Calculated properties

monoclinic Ga5Al3N8 [No. 8], ε_[001] = -1.5%, uniaxial
functional: SevenNet-l3i5 (machine-learned potential)
E_strained − E_unstrained: 2.111 meV/atom
uniaxial stress σ (positive in tension): -3.966 GPa

tetragonal ReMoO6 [No. 99]
functional: r2SCAN
volume: 13.5 Å³/atom

trigonal Al2PAs [No. 156], ε_[0001] = +1%, uniaxial
functional: r2SCAN+D3(BJ)
mean electronic dielectric constant ε∞: 7.723

In3Ga3N4As2 [P3m1], +2.25% uniaxial strain along [0001]
functional: PBE+D3
calculated E_gap: 0.00 eV

trigonal HfZrSe3Te [No. 156]
functional: MS2
calculated E_gap: 0.00 eV

orthorhombic Zn3MoN4 [No. 26]
functional: r2SCAN
volume: 12.5 Å³/atom
experimental value: Zn3MoN4 (Pmn21): volume 12.33 Å³/atom (295 K, diffraction)

tetragonal NaAgCl2 [No. 123], biaxially strained by +2.4% in the (110) plane
functional: PBEsol
volume: 21.4 Å³/atom

trigonal SnPt2S3Se3 [No. 156], ε_[11-20] = +0.75%, uniaxial
functional: rev-vdW-DF2
E_strained − E_unstrained: 0.457 meV/atom
uniaxial stress σ (positive in tension): 0.942 GPa